Computed values

Cs$_2$MnNiI$_6$ (P-3m1), uniaxial ε_[1-100] = -3.6%, ε$_⊥$ = 0 by PBE (remark: doubtful) => electron effective mass 1.45 electron masses
ZrW$_5$N$_6$ (C2/m) by MACE-MPA-0 (machine-learned potential) => formation energy -0.3 eV per atom
BiFeO3 (R3c), +1% biaxial strain in the (10-10) plane by HSEsol => magnetic moment 1.0 μB per atom; vs lab value: BiFeO3 (perovskite): saturation moment per atom 0.01 μB (in a saturating field, 5 K, weak ferromagnetism of canted antiferromagnet, epitaxial film, SQUID magnetometry)
tungsten disulphide, 2D sheet by PBE => ionization energy 5.7 eV
HfZrTi2N4 (Pmmm), +1.6% biaxial strain in the (010) plane by LDA => density of states within about 0.2 eV of the Fermi level 0.396 states/eV per atom, mean in-plane stress, positive in tension 10.15 GPa
ZrFe$_4$Al$_8$ (I4/mmm) by PBE => lattice constant a 8.587 Å, lattice constant c 4.980 Å; vs lab value: a = 8.631, c = 5.015 Å
Bi₂RuScO₆ (P4/mmm) by r2SCAN => magnetic moment 0.1 μB per atom
Ga$_5$AlN$_6$ (R3), ε$_{biax}$ = -2.4% in the (0001) plane by GFN1-xTB (tight binding) => volume 12 Å³ per atom
cadmium metastannate (C2/m) by SevenNet-l3i5 (machine-learned potential) => formation energy -1.3 eV per atom
H2PbFe2As2O10 (C2/m), -3% biaxial strain in the (100) plane by PET-OMat-S (machine-learned potential) => volume 12 Å³ per atom; vs lab value: unstrained H2PbFe2As2O10 (C2/m): volume 11.50 Å³/atom (diffraction)
CdZnHg2Te4 (P-42m), +2% uniaxial strain along [001] by LDA (remark: without LO-TO splitting) => highest zone-center phonon 173 cm⁻¹
palladium ditelluride (Pbca) by rVV10 (remark: doubtful: differences from other cells or methods may come from unequal k-meshes, smearings or other settings) => bulk modulus 71 GPa; vs lab value: PdTe2 (trigonal layered CdI2-type, P-3m1): bulk modulus 62.9 GPa (powder, 300 K, high-pressure XRD)
MnGeO$_4$ (Cmmm) by PBE => longest distance from Ge to its first shell of neighbours 1.953 Å
MgLa$_2$GeO$_6$ (P4/mmm) by PBEsol => volume 11 Å³ per atom
BAl$_3$N$_4$ (P3m1) by GW (G0W0 from PBE) => calculated smallest direct gap 5.691 eV
In$_2$Ga$_5$AlN$_8$ (Cm) by PBEsol => electron effective mass 0.14 electron masses
ZnSn$_5$O$_6$ (Cm) by MACE-MPA-0 (machine-learned potential) => lowest optical phonon at the zone centre (negative if imaginary) 38.78 cm⁻¹
HgBa$_2$CuO$_4$ (P4/mmm), uniaxial ε_[100] = +1.5%, ε$_⊥$ = 0 by PBEsol => mean distance to the nearest neighbour 2.143 Å, shortest distance from Ba to its first shell of neighbours 2.698 Å, longest distance from Ba to its first shell of neighbours 2.905 Å
TaMoW2 (P2/m) by AM05 => density of states within about 0.2 eV of the Fermi level 0.369 states/eV per atom, mean Fermi velocity 7.807 10⁵ m/s
B2 iron monoaluminide, ε$_{biax}$ = -1.2% in the (001) plane by LDA => density of states within about 0.2 eV of the Fermi level 1.004 states/eV per atom, mean Fermi velocity 3.346 10⁵ m/s, spin polarisation near the Fermi level -72.11 %, largest spin moment on one atom 0.738 μB, energy relative to the unstrained cell 3.086 meV/atom, mean in-plane stress, positive in tension -3.717 GPa; vs lab value: unstrained FeAl (Pm-3m): ordered moment 0 μB (for Fe)
HfZr$_2$SnO$_8$ (C222), constrained to the HfZr$_2$TiO$_8$ lattice by PBE => calculated band gap 4.1 eV
RuPdZnPb (P4mm), +1.6% biaxial strain in the (001) plane, other dimensions held by PBEsol => density of states within about 0.2 eV of the Fermi level 0.453 states/eV per atom, mean Fermi velocity 4.531 10⁵ m/s, energy relative to the unstrained cell 8.265 meV/atom, mean in-plane stress, positive in tension 4.936 GPa
LaCu2Si2 (I4/mmm) by PBEsol => density of states within about 0.2 eV of the Fermi level 0.279 states/eV per atom, Drude plasma energy (mean over directions) 4.951 eV, Drude plasma energy (in the basal plane) 4.958 eV, Drude plasma energy (along c) 4.937 eV, resistivity times mean free path, ρλ (mean over directions) 15.39 10⁻¹⁶ Ω m², resistivity times mean free path, ρλ (in the basal plane) 15.92 10⁻¹⁶ Ω m²
MnFePdNi (P4mm), +1.12% shear strain between [100] and [001] by LDA => magnetic moment 1.8 μB per atom